Experimentally, unstrained Lu2Si2O7 (C2/m) has a volume of 12.51 Å³/atom (293 K, diffraction). Within GGA-PBEsol, thortveitite-type Lu₂Si₂O₇ (uniaxial strain ε = +1.2% along [100]) is found to have a volume of 12.6 Å³/atom.
Within PBE+D3(BJ), WMoS₄ (Pm, #6) ((001) biaxial strain, ε = -1.2%) is found to have a volume of 17.4 Å³/atom.
Within GGA-PBEsol, Mg₆As₃Bi (R-3m, #166) is found to have a volume of 24.9 Å³/atom.
In experiments on unstrained PtHg2 (P4/mmm), the volume is 21.33 Å³/atom (diffraction). PtHg₂ (P4/mmm, #123) (uniaxial strain ε = +3% along [110]) was studied in GGA-PBEsol, where its volume equals 22.0 Å³/atom.
Within PET-OMAD-S (machine-learned potential), Sc₅InN₆ (C2/m, #12) ((001) biaxial strain, ε = +1.6%) is found to have a volume of 11.6 Å³/atom.
Within GGA-PBE, ScNbO₄ (P-4m2, #115) is found to have a volume of 10.9 Å³/atom.
Experiment gives CaWO4 (I41/a) a volume of 13.04 Å³/atom (298 K, diffraction). scheelite CaWO₄ was studied in GGA-PBE, where its volume equals 13.4 Å³/atom.
NbMoTiVSi4 (Pmm2) (+2.4% biaxial strain in the (010) plane) was studied in GGA-PBEsol, where its volume equals 14.8 Å³/atom.
L11 PtPd (R-3m, #166) ((0001) biaxial strain, ε = -2%) was studied in MS2, where its volume equals 14.4 Å³/atom.
Li₂SrGa₂ (I4/mmm, #139) was studied in RPBE, where its volume equals 23.6 Å³/atom.
Within GGA-PBE, ZrNiSi₂ (Pmn2₁, #31) (uniaxial strain ε = -3% along [001]) is found to have a volume of 14.3 Å³/atom.
Within SevenNet-l3i5+D3(BJ) (machine-learned potential), HfGeSi₄N₈ (Pm, #6) is found to have a volume of 11.8 Å³/atom.
Within SevenNet-0 (machine-learned potential), Mg₆S₅Se (P3m1, #156) ((10-10) biaxial strain, ε = +1%) is found to have a volume of 24.0 Å³/atom.
Experiment gives unstrained LaAg2In (Fm-3m) a volume of 22.90 Å³/atom (diffraction). LaAg₂In (Fm-3m, #225) ((110) biaxial strain, ε = +1.5%) was studied in PET-MAD-S 1.6 (machine-learned potential), where its volume equals 23.5 Å³/atom.
As measured, unstrained Se (P3121) has a volume of 27.26 Å³/atom (diffraction). Within revPBE+D3(BJ), Se (P3₁21, #152) ((0001) biaxial strain, ε = -2.4%) is found to have a volume of 22.3 Å³/atom.
Within BLYP, PbAl₇ (P4/mmm, #123) is found to have a volume of 21.3 Å³/atom.